Calculated properties

N<sub>4</sub>ScTi<sub>3</sub> [Cmmm] by PBEsol → bulk resistivity at room temperature 18.4 μΩ cm
monoclinic wolframite scandium orthoniobate by r2SCAN-L → V/N 11.7 Å^3/atom
Bi<sub>4</sub>O<sub>7</sub> [P-1], -1% biaxial strain in the (001) plane by GW (G₀W₀@r2SCAN) → calculated energy gap 2.32 eV; vs measured: unstrained Bi4O7 (P-1): band gap 1.82 eV (powder, UV-vis diffuse reflectance)
AsNiY [P6<sub>3</sub>/mmc] by TPSS → V/N 18.0 Å^3/atom
Hf<sub>2</sub>KO<sub>6</sub>Sc [Imm2] by r2SCAN-L → V/N 12.7 Å^3/atom
Ag<sub>2</sub>BaSe<sub>3</sub>Sr [Cm] by SevenNet-0 (machine-learned potential) → ΔH<sub>f</sub> -1.21 eV/atom
Mo<sub>7</sub>Nb [P4/mmm] by PET-OMat-S (machine-learned potential) → modulus of rigidity (Hill average) 102.7 GPa, VRH Young's modulus 269.4 GPa, C<sub>11</sub> 369.0 GPa, C<sub>12</sub> 199.7 GPa, C<sub>13</sub> 147.2 GPa, C<sub>33</sub> 419.6 GPa
CrB-type zirconium monosilicide, +3% biaxial strain in the (010) plane by OFR2 (remark: doubtful) → avg. Fermi velocity v<sub>F</sub> 3.868 10⁵ m/s